Computed values

compound, symmetry, system, measured, theory, remark, result
potassium lutetium sulfide (KLuS2), R-3m, -, a = 3.949 Å (X-ray diffraction), r2SCAN, -, density 4.668 g/cm³; mean distance to the nearest neighbour 2.824 Å; lattice constant a 3.956 Å; lattice constant c 21.91 Å; mean distance from the Lu site to its 6 nearest neighbours 2.709 Å
Cu2Ba2STeSe, Cm, -, -, r2SCAN, -, density 5.814 g/cm³; mean distance to the nearest neighbour 2.625 Å; lattice constant a 12.59 Å; lattice constant b 4.278 Å; lattice constant c 7.942 Å; β of the conventional cell 121.2 °
Al3GaN4, Amm2, -, -, HSE06, -, density 3.875 g/cm³; mean distance to the nearest neighbour 1.876 Å; lattice constant a 3.119 Å; lattice constant b 7.499 Å; lattice constant c 7.574 Å; mean distance from Ga to its 4 nearest neighbours 1.937 Å
YRbSTe, R3m, -, -, r2SCAN, -, density 4.317 g/cm³; mean distance to the nearest neighbour 3.026 Å; lattice constant a 4.273 Å; lattice constant c 24.37 Å; mean distance from the Rb site to its 6 nearest neighbours 3.490 Å
In3BN2As2, Cm, -, -, r2SCAN, -, density 6.107 g/cm³; mean distance to the nearest neighbour 2.004 Å; lattice constant a 13.62 Å; lattice constant b 3.690 Å; lattice constant c 6.412 Å; β of the conventional cell 115.9 °
Al9LaSc2, R-3m, -, -, r2SCAN, -, density 3.466 g/cm³; mean distance to the nearest neighbour 2.776 Å; lattice constant a 5.491 Å; lattice constant c 25.96 Å; mean distance from the Sc site to its 16 nearest neighbours 3.228 Å
Ir2Cu, P-3m1, -, -, r2SCAN, -, density 18.38 g/cm³; mean distance to the nearest neighbour 2.637 Å; lattice constant a 2.692 Å; lattice constant c 6.450 Å; mean distance from the Cu site to its 12 nearest neighbours 2.664 Å
FeB2O4, C2/c, -, -, HSE06, not the ground state, density 4.151 g/cm³; mean distance to the nearest neighbour 1.554 Å; lattice constant a 9.495 Å; lattice constant b 5.656 Å; lattice constant c 4.426 Å; β of the conventional cell 107.7 °
CsC2N2Br, R-3m, -, -, PBEsol, -, density 2.208 g/cm³; mean distance to the nearest neighbour 1.663 Å; lattice constant a 4.940 Å; lattice constant c 28.27 Å; mean distance from the Cs site to its 6 nearest neighbours 3.196 Å
PtRu2, P-62m, -, -, r2SCAN, -, density 15.62 g/cm³; mean distance to the nearest neighbour 2.680 Å; lattice constant a 4.735 Å; lattice constant c 4.351 Å; mean distance from the Pt site to its 12 nearest neighbours 2.715 Å
K2CdThTe3S, Pm, -, -, r2SCAN, -, density 4.804 g/cm³; mean distance to the nearest neighbour 2.842 Å; lattice constant a 7.544 Å; lattice constant b 4.689 Å; lattice constant c 8.371 Å; β of the conventional cell 102.1 °
PtAu3, I4/mmm, -, -, r2SCAN, -, density 19.29 g/cm³; mean distance to the nearest neighbour 2.854 Å; lattice constant a 4.161 Å; lattice constant c 7.817 Å; mean distance from the Au site to its 12 nearest neighbours 2.884 Å
RhRuMnHf, F-43m, -, -, r2SCAN, -, density 11.76 g/cm³; mean distance to the nearest neighbour 2.717 Å; lattice constant a 6.275 Å; mean distance from the Ru site to its 8 nearest neighbours 2.717 Å
Fe3Ge, Pm-3m, +1.6% biaxial strain in the (001) plane, -, r2SCAN, -, density 8.016 g/cm³; mean distance to the nearest neighbour 2.585 Å; shortest distance from Fe to its first shell of neighbours 2.585 Å; longest distance from Fe to its first shell of neighbours 2.634 Å; strain normal to the (001) plane -2.171 %
Zn4TeSeCl4, C2/m, -, -, r2SCAN+D3(BJ), -, density 4.573 g/cm³; lattice constant a 18.61 Å; lattice constant b 3.602 Å; lattice constant c 6.912 Å; β of the conventional cell 107.1 °; mean distance from Se to its 6 nearest neighbours 2.644 Å
zinc-blende magnesium selenide, F-43m, -1.5% isotropic strain within the (110) plane, "unstrained MgSe (rock salt, Fm-3m): density 4.2 g/cm³", r2SCAN, -, density 3.329 g/cm³; mean distance to the nearest neighbour 2.553 Å; shortest distance from Se to its first shell of neighbours 2.553 Å; longest distance from Se to its first shell of neighbours 2.564 Å; strain normal to the (110) plane 1.397 %